Calculated properties

Task: estimate the r2SCAN0 result for Zn3CdSSe2Te (space group P1) (+0.8% [001] uniaxial strain).
Answer: computed bandgap 2.9 eV

Q: What does DFT-HSE06 give for MnTe (space group Cmc21)?
A: The computed bandgap is 2.8 eV.
Experiment gives MnTe (hexagonal, P63/mmc) an optical gap of 1.35 eV (80 K, optical absorption).

Task: estimate the Hartree-Fock result for ordered Al0.5Ga0.5N (space group P4/mmm).
Answer: computed bandgap 10.5 eV

Task: estimate the DFT-HSE06 result for Cs2RbBr3F6 (space group C2/m).
Answer: computed bandgap 4.8 eV

Task: estimate the DD-r2SCANH result for Na2YSbTe4 (space group P2/m) (lattice parameters set to Na2LaSbTe4 values).
Answer: computed bandgap 1.5 eV

Task: estimate the DFT-HSE06 result for RbYO2 (space group P63/mmc).
Answer: computed bandgap 5.3 eV

Task: estimate the PBEsol+SOC result for Co8Al3C (space group P422) (on the lattice of W8Al3C).
Answer: computed bandgap 0.0 eV

Task: estimate the optPBE-vdW result for paramontroseite VO2 (ε_biax = +2% in the (001) plane).
Answer: computed bandgap 0.0 eV
In experiments on unstrained VO2 (P21/c), the optical gap is 0.6 eV (threshold of d-d transitions, optical absorption).

Task: estimate the DFT-HSE06 result for LiTiRhGe (space group F-43m) (lattice parameters set to LiHfRhGe values).
Answer: computed bandgap 1.7 eV

Q: What does SCAN+rVV10 give for ordered Sr0.5Ca0.5S (space group R-3m) (+3% (10-10) biaxial strain, out-of-plane dimension fixed)?
A: The computed bandgap is 2.8 eV.

Q: What does DFT-HSE06 give for Na2MgSiTe4 (space group I-42m) (lattice parameters set to Na2MgSiSe4 values)?
A: The computed bandgap is 1.1 eV.

Task: estimate the GW (G0W0 from PBEsol) result for In2Al2AsSb3 (space group Pmm2).
Answer: computed bandgap 0.8 eV

Q: What does DFT (LDA) give for CdSnF6 (space group Fm-3m)?
A: The computed bandgap is 3.5 eV.

Task: estimate the DD-r2SCANH result for BeO2 (space group Pa-3).
Answer: computed bandgap 7.8 eV

Q: What does M06 give for InGa2AsSb2 (space group Cm)?
A: The computed bandgap is 0.6 eV.

Q: What does DFT-HSE06 give for ordered Sc0.6Al0.4N (space group R-3m) (+3% (0001) biaxial strain, out-of-plane dimension fixed)?
A: The computed bandgap is 1.6 eV.

Q: What does LDA (VWN) give for Zr6C2N (space group P-31m)?
A: The computed bandgap is 0.0 eV.

Q: What does DFT-PBEsol give for ordered LaSn0.5Ge0.5 (space group Pm)?
A: The computed bandgap is 0.0 eV.

Q: What does DFT-HSE06 give for SrCaSF2 (space group I4mm) (1 + 1 superlattice)?
A: The computed bandgap is 4.5 eV.

Task: estimate the DFT-PBEsol result for ordered Ba0.8Ca0.2Te (space group R-3m).
Answer: computed bandgap 1.4 eV

Task: estimate the TASK result for Ag2Ga2TeSe3 (space group C2) (lattice parameters set to Ag2Al2TeSe3 values).
Answer: computed bandgap 1.4 eV

Q: What does DFT-HSE06 give for Ba2In2O5 (space group P4/mmm) (lattice parameters set to Ba2Sc2O5 values)?
A: The computed bandgap is 1.5 eV.
Experimentally, Ba2In2O5 (Ima2) has an optical gap of 2.94 eV (at an unstated temperature, by diffuse reflectance spectroscopy, on a polycrystal).

Q: What does HSE06+D3(BJ) give for BiSb3SeTe5 (space group Pm) (on the lattice of InSb3SeTe5)?
A: The computed bandgap is 0.1 eV.

Q: What does DFT-r2SCAN give for Cd2MgZn3Se6 (space group P1)?
A: The computed bandgap is 1.7 eV.

Task: estimate the DFT-r2SCAN result for ErPdSn (space group P-62m).
Answer: computed bandgap 0.0 eV

Task: estimate the DFT-HSE06 result for TaPt2Cu (space group Pmmm).
Answer: computed bandgap 0.0 eV

Task: estimate the LDA (VWN) result for BaAgO2 (space group P4/mmm).
Answer: computed bandgap 0.0 eV

Task: estimate the DFT (LDA) result for NaAgZnS2 (space group P3m1).
Answer: computed bandgap 0.0 eV

Task: estimate the DFT-HSE06 result for Ta3V3Se4 (space group Amm2).
Answer: computed bandgap 0.0 eV

Task: estimate the MN15 result for CuSnF6 (space group P-1) (ε = -4.5% along [010], all other strain components zero).
Answer: computed bandgap 6.6 eV

Q: What does PBEsol+SOC give for La2RuRhGe2 (space group P-4m2)?
A: The computed bandgap is 0.0 eV.

Task: estimate the PBEsol+DMFT result for TiHfW2N4 (space group Pmm2).
Answer: computed bandgap 0.0 eV